Computed values

compound; space group; case; method; remark; result; experimental value
TiSi2-type TiGe2; -; +1% biaxial strain in the (001) plane, other dimensions held; PBEsol; without LO-TO splitting; highest phonon wavenumber at q = 0 (without LO–TO splitting) 311 cm⁻¹; -
hexagonal Sr2Zn2GeSn; P-6m2, hexagonal; -; MACE-MPA-0 (machine-learned potential); without LO-TO splitting; highest phonon wavenumber at q = 0 (without LO–TO splitting) 195 cm⁻¹; -
cubic Pd7Ir; Fm-3m, cubic; -; HSE06; -; cell volume per atom 15 Å3/atom; -
rhombohedral AlGaN2; R3m, rhombohedral; +1.6% biaxial strain in the (0001) plane, other dimensions held; r²SCAN; -; "lowest q = 0 optical phonon frequency ν_opt (minus sign if imaginary) 118.9 cm⁻¹; mean electronic dielectric constant ε∞ 4.900; directionally averaged long-wavelength refractive index 2.214; optical anisotropy Δn (ne − no) -0.026"; Al0.5Ga0.5N (alloy, P63mc): electronic permittivity 4.4 (film, in the basal plane, infrared ellipsometry)
tetragonal TiNbGe; I4/mmm, tetragonal; -; HSE06; -; cell volume per atom 17 Å3/atom; -
cubic TaNiSi; F-43m, cubic; at 10 GPa; HSE12s; without LO-TO splitting; highest phonon wavenumber at q = 0 (without LO–TO splitting) 341 cm⁻¹; -
trigonal B3P2Sb; P3m1, trigonal; -; MVS; -; computed E_gap 0.2 eV; -
tetragonal Ca4HgO5; I4/m, tetragonal; -; HSE06; -; E_f -2.4 eV/atom; -
monoclinic HfSnS3Se; Pm, monoclinic; -; r2SCAN+D3(BJ); -; ⟨d⟩ from the Hf site to its 6 NNs 2.580 Å; -
rhombohedral CdInPS; R3m, rhombohedral; -; PBEsol; -; cell volume per atom 25 Å3/atom; -
tetragonal AgAlSe2; P4_2/m, tetragonal; -; r²SCAN; without LO-TO splitting; highest phonon wavenumber at q = 0 (without LO–TO splitting) 436 cm⁻¹; -
orthorhombic Ta3Nb3MoW2Mn3; Imm2, orthorhombic; -; MACE-MPA-0 (machine-learned potential); -; compression modulus 263 GPa; -
ZrCo4Cu; F-43m; -; AM05; -; magnetic moment 0.7 μ_B/atom; -
ZrTiGe2Sb2; P4mm; -; PBEsol; -; "Poisson's ratio (Voigt–Reuss–Hill average) 0.190; polycrystalline longitudinal elastic wave velocity vl 5.470 km/s; transverse acoustic velocity vT in polycrystalline form 3.384 km/s; elastic Debye temperature θD 413.2 K"; -
monoclinic CsMgAuSeS; C2/m, monoclinic; -; r²SCAN; -; effective mass of electrons 0.44 m0; -
cubic SiTe2; Fd-3m, cubic; -; HSE06; without LO-TO splitting; highest phonon wavenumber at q = 0 (without LO–TO splitting) 338 cm⁻¹; -
inverse Heusler Mn2RuSn; -; -1% biaxial strain in the (111) plane; r²SCAN; -; magnetic moment 2.0 μ_B/atom; -
tetragonal AuCd4; I4/mmm, tetragonal; -; HISS; doubtful: this method may have relaxed the cell to another structure than the given one; DOS within ~0.2 eV of EF 0.248 states/eV per atom; -
tetragonal ZnCN2; I-42d, tetragonal; -1.5% uniaxial strain along [110]; HSE06; -; "computed lowest direct band-gap energy E_dir 5.262 eV; elastic strain energy 0.548 meV atom⁻¹; uniaxial tensile stress (negative in compression) -0.886 GPa"; -
rhombohedral In3PO7; R3m, rhombohedral; -; r²SCAN; -; effective mass of electrons 0.31 m0; -
monoclinic Ta5Ru; C2/m, monoclinic; +3% uniaxial strain along [010]; PBEsol; -; cell volume per atom 17 Å3/atom; -
trigonal BaCaAg2P2; P-3m1, trigonal; -; PET-MAD-S 1.6 (machine-learned potential); -; "elastic stiffness constant C44 32.04 GPa; Poisson's ratio (Voigt–Reuss–Hill average) 0.251; polycrystalline longitudinal elastic wave velocity vl 4.428 km/s; transverse acoustic velocity vT in polycrystalline form 2.553 km/s; elastic Debye temperature θD 295.2 K"; -
tetragonal TmLa2O4I; P4/mmm, tetragonal; -; HSEsol; doubtful; computed E_gap 3.7 eV; -
monoclinic AgCoS2; C2/m, monoclinic; -; r²SCAN; -; "density 5.587 g cm⁻³; average distance from each atom to its closest neighbor 2.283 Å; lattice constant a 5.800 Å; cell parameter along the b axis 3.349 Å; cell parameter along the c axis 7.327 Å; β (conventional cell) 105.3 deg"; -